First-principles data

Formula; Space group; Case; Functional; Remark; Volume [Å³ per atom]; experimental value
Ba2PdAg3Ga4; P-4m2, no. 115; -; PET-OMat-S (machine-learned potential); -; 23.7; -
Cd5CuO6; P31m, no. 157; -; DFT-r2SCAN; -; 15.5; -
Sc2VPO8; Amm2, no. 38; -; DFT-PBEsol; -; 12.3; -
TaSn3S6Se2; Pm, no. 6; -; rev-vdW-DF2; -; 23.6; -
InSbS2; C2/m, no. 12; -; PET-OMat-S (machine-learned potential); -; 27.6; -
Pb2NbSnO6; P4/mmm; -; DFT-PBEsol; -; 13.5; -
Ca4Ti3O10; I4/mmm, no. 139; -; DFT-PBEsol; -; 11.7; -
Cu4MnSi2S7; C2, no. 5; -; DFT-HSE06; -; 18.4; -
MnP-type IrSi; -; -; TM; -; 13.9; volume = 13.99 Å³/atom (diffraction)
HfW2S8; P-3m1, no. 164; -; PET-OMAD-S+D3(BJ) (machine-learned potential); doubtful: it relaxed to a cell whose proportions differ from the given one's by over 8%; 23.2; -
NbMoO5; P4/nmm, no. 129; -; mBEEF; -; 14.4; -
C12H12S4; P21/c, no. 14; at 4 GPa; DFT (LDA); -; 8.1; C12H12S4 (P21/c) at ambient pressure: volume = 10.66 Å³/atom (296 K, diffraction)